Simulation summary

CuMo2Al3 (P4/mmm), (001) plane strained biaxially by +1%; DFT-r2SCAN; volume: 15.0 Å³/atom
Fe2Gd2O3Se2 (I4/mmm); MACE-MPA-0 (machine-learned potential); volume: 17.1 Å³/atom
SbIn3Se6 (P21/m); DFT-PBEsol; hole mass (harmonic mean over directions): 1.630 m_e
Ca3BaLiB3N6 (R-3m); PET-MAD-S 1.6 (machine-learned potential) (remark: without LO-TO splitting); highest zone-center phonon: 1656 cm-1
Li4HF3 (Pm-3m), uniaxially strained by +0.75% along [111]; DFT-HSE06; lattice constant a: 4.020 Å; density: 2.192 g/cm³; mean distance to the nearest neighbour: 2.010 Å; shortest distance from Li to its first shell of neighbours: 2.010 Å; longest distance from Li to its first shell of neighbours: 2.010 Å; mean transverse strain: -0.088 %
Pb2Au2ScY (P3m1); rev-vdW-DF2 (remark: doubtful: the average over energy may be far from the value at the Fermi level itself, and can even change the other way); density of states within about 0.2 eV of the Fermi level: 0.242 states/eV per atom
LaFeO3 (Pnma); MS-B86bl (remark: doubtful: it includes the strain energy of another functional's geometry); formation energy: -2.33 eV/atom [measured: formation enthalpy = -1351 kJ/mol (compiled experimental thermochemistry)]
SnVS4 (I-4); PET-OMat-S (machine-learned potential); shear modulus (Hill average): 6.41 GPa; Young's modulus (Hill average): 15.58 GPa; elastic constant C11: 13.73 GPa; elastic constant C12: 1.59 GPa; elastic constant C13: 10.46 GPa; elastic constant C33: 27.25 GPa
C12H14Cl4N4O2Pt (P-1), at 4.5 GPa; rVV10; volume: 9.4 Å³/atom [measured: C12H14Cl4N4O2Pt (P-1) at ambient pressure: volume = 11.25 Å³/atom (173 K, diffraction)]
C6H4BCl3N2Se (C2/m), at a pressure of 1.5 GPa; r²SCAN+D3(BJ) (remark: without LO-TO splitting); highest zone-center phonon: 3258 cm-1
Al2CuNiRu (P3m1), at a pressure of 3 GPa; TM (remark: doubtful: the average over energy may be far from the value at the Fermi level itself, and can even change the other way); density of states within about 0.2 eV of the Fermi level: 0.421 states/eV per atom
epsilon-diindium trisulfide; GLLB-SC; electron effective mass: 0.11 m_e
CdTeMoO6 (P-421m), uniaxially strained by +2% along [110]; rVV10; energy relative to the unstrained cell: 1.877 meV/atom; uniaxial stress, positive in tension: 2.053 GPa
InCo3Mn2 (Cmmm); PET-OMat-S (machine-learned potential); bulk modulus: 154 GPa
Al2AgBa (R-3m), lattice parameters set to BaAgZn2 values; HISS; theoretical band gap: 0.00 eV
AlGa2N2P (P3m1); LDA (VWN); density of states within about 0.2 eV of the Fermi level: 0.085 states/eV per atom
HoNaS2 (R-3m); TASK (remark: not the ground state); largest spin moment on one atom: 3.795 μB
calcium titanium trioxide (Amm2); DD-r²SCANH; theoretical smallest direct gap: 4.896 eV [measured: CaTiO3 (orthorhombic perovskite, Pnma): smallest direct gap = 3.5 eV (Gamma-Gamma, approximate)]
Pt3HfSe6Te2 (P3m1); SCAN+rVV10; formation energy: -0.73 eV/atom
CaAgS2 (P4/mmm); r²SCAN-L; density of states within about 0.2 eV of the Fermi level: 0.364 states/eV per atom; mean Fermi velocity: 5.970 10⁵ m/s
IrFe3 (P4/mmm); PBEsol+SOC; magnetic moment: 2.17 μB/atom
MoSnS2Se2 (C2/m); r²SCAN+rVV10; bulk modulus: 39 GPa
Ga2Te2S3 (C2/m); r²SCAN+D3(BJ); formation energy: -0.41 eV/atom
Sr5Te4Se (C2/m); HSE03; theoretical band gap: 2.30 eV
SnCdSSe (Pmm2), lattice parameters set to PbSnSSe values; r²SCAN+rVV10; mean distance to the nearest neighbour: 2.632 Å; mean distance from the Cd site to its 5 nearest neighbours: 2.901 Å
Cu4AuU (F-43m), uniaxially strained by +2.4% along [001]; DFT-PBEsol (remark: not the ground state); volume: 14.5 Å³/atom
Ni5Co4FeMn2 (Pmm2), +3% (001) biaxial strain, out-of-plane dimension fixed; MACE-MPA-0 (machine-learned potential); energy relative to the unstrained cell: 22.80 meV/atom; mean in-plane stress, positive in tension: 10.02 GPa
IrIn2 (Fddd), -2.25% uniaxial strain along [100], other dimensions held; DFT-r2SCAN (remark: doubtful: the result may have an error that comes from the set-up or the analysis); longest distance from In to its first shell of neighbours: 3.149 Å
CoHf6Se2 (P-62m), uniaxially strained by +0.8% along [1-100]; DFT-PBEsol; density of states within about 0.2 eV of the Fermi level: 0.522 states/eV per atom; energy relative to the unstrained cell: 0.558 meV/atom; uniaxial stress, positive in tension: 1.317 GPa
VMg2Sb3 (Cmc21), lattice parameters set to Mg2PSb3 values; DFT-HSE06; largest spin moment on one atom: 2.436 μB
NiCo3Mn3 (I4mm); MACE-MPA-0 (machine-learned potential) (remark: not the ground state); shear modulus (Hill average): 82.63 GPa; Young's modulus (Hill average): 194.7 GPa; Poisson's ratio (Hill average): 0.178; longitudinal speed of sound in a polycrystal: 4.949 km/s; transverse speed of sound in a polycrystal: 3.097 km/s; elastic Debye temperature: 456.3 K
Ti3Sr2BaO9 (P-3m1), uniaxially strained by +2.4% along [11-20]; SevenNet-0 (machine-learned potential); energy relative to the unstrained cell: 5.449 meV/atom; uniaxial stress, positive in tension: 5.777 GPa